Computed values

According to HSE06+D3, C₂INO (P1̄) (at 2 GPa) has a cell volume per atom of 19 Å³ per atom.
According to DFT-PBEsol, KLaSSe (R3m) has a cell volume per atom of 30 Å³ per atom.
At the DFT-PBEsol level, SrCuInSe₃ (P2₁/m) shows a cell volume per atom of 24 Å³ per atom.
At the DFT-PBEsol level, ZrVW (Imma) shows a cell volume per atom of 17 Å³ per atom.
According to DFT-r2SCAN, Rb₂ZnSnTe₄ (I4̄2m) has a cell volume per atom of 36 Å³ per atom.
According to DFT-PBEsol, NaHg₂GaTe₄ (I4̄2m) has a cell volume per atom of 34 Å³ per atom.
In the lab, Sc2O3 (Ia-3) shows a volume of 11.92 Å³/atom (diffraction). According to DFT-r2SCAN, Sc2O3 (C2/m) has a cell volume per atom of 12 Å³ per atom.
At the MS2 level, La₂AuGe (Fm3̄m) shows a cell volume per atom of 26 Å³ per atom.
At the PET-OMat-S+D3(BJ) (machine-learned potential) level, InGaS₂ (R3m) shows a cell volume per atom of 24 Å³ per atom.
At the MACE-MPA-0+D3(BJ) (machine-learned potential) level, CaMg₂Te₃ (P3̄m1) shows a cell volume per atom of 27 Å³ per atom.
According to vdW-DF3-opt2, HgZnSn₂Bi₄ (I4̄) has a cell volume per atom of 37 Å³ per atom.
According to DFT-HSE06, Mg₄Au₄GaHg₃ (P4̄3m) has a cell volume per atom of 22 Å³ per atom.
According to PET-MAD-S 1.6 (machine-learned potential), Hf6PtAl2 (P-62m) (at 4 GPa) has a cell volume per atom of 19 Å³ per atom.
According to DFT-PBEsol, Ag₂AlAsS₄ (P1) (+2.4% biaxial strain in the (001) plane) has a cell volume per atom of 21 Å³ per atom.
At the PET-OMAD-S (machine-learned potential) level, InAl₃N₄ (P3m1) (at 16 GPa) shows a cell volume per atom of 11 Å³ per atom.
According to DFT-HSE06, full-Heusler HfCo₂Ga (-3% uniaxial strain along [111]) (remark: doubtful) has a cell volume per atom of 14 Å³ per atom.
According to MACE-MPA-0 (machine-learned potential), Sn₃Te (P4/mmm) has a cell volume per atom of 31 Å³ per atom.
According to GFN1-xTB (tight binding), VPd7 (I4/mmm) has a cell volume per atom of 15 Å³ per atom.
According to DFT-PBEsol, Ti₃Co₂Ir₃ (P6̄2m) (-1.2% uniaxial strain along [0001]) has a cell volume per atom of 13 Å³ per atom.
According to EAM (force field), AgCu₃ (Pmmm) (remark: doubtful: it relaxed to a cell whose proportions differ from the given one's by over 8%) has a cell volume per atom of 14 Å³ per atom.
According to PET-OMat-S (machine-learned potential), GdSc₃In₂N₆ (P3m1) has a cell volume per atom of 13 Å³ per atom.
At the EAM (force field) level, CoAu (P4/nmm) shows a cell volume per atom of 14 Å³ per atom.
In experiments on ZrNi2Si2 (I4/mmm), the volume is 13.61 Å³/atom (diffraction). At the PET-OMAD-S (machine-learned potential) level, ZrNi₂Si₂ (I4/mmm) shows a cell volume per atom of 13 Å³ per atom.
At the vdW-DF2 level, ScGaAl₂N₄ (Pmm2) shows a cell volume per atom of 12 Å³ per atom.
According to MACE-MPA-0 (machine-learned potential), lithium indium oxide (I4̄2d) has a cell volume per atom of 13 Å³ per atom.
According to optB88-vdW, Sc₃Bi₂Se (Immm) has a cell volume per atom of 25 Å³ per atom.
According to DFT-PBEsol, MoW₃O₁₂ (Pm) has a cell volume per atom of 14 Å³ per atom.
According to MACE-MPA-0 (machine-learned potential), LaAgSi (I4₁md) has a cell volume per atom of 24 Å³ per atom.
At the PET-OMat-S (machine-learned potential) level, AlB2N3 (P63mc) (-1.5% biaxial strain in the (0001) plane) shows a cell volume per atom of 7 Å³ per atom.
At the r2SCAN+D3(BJ)+SOC level, Ba3CaS4 (Cmmm) shows a cell volume per atom of 30 Å³ per atom.
At the MACE-MPA-0 (machine-learned potential) level, Al2AsSb (P3m1) (+1% biaxial strain in the (0001) plane) shows a cell volume per atom of 27 Å³ per atom.
At the PET-OMat-S (machine-learned potential) level, Y₂ZrP₃ (I4/mmm) (+1% biaxial strain in the (001) plane) shows a cell volume per atom of 21 Å³ per atom.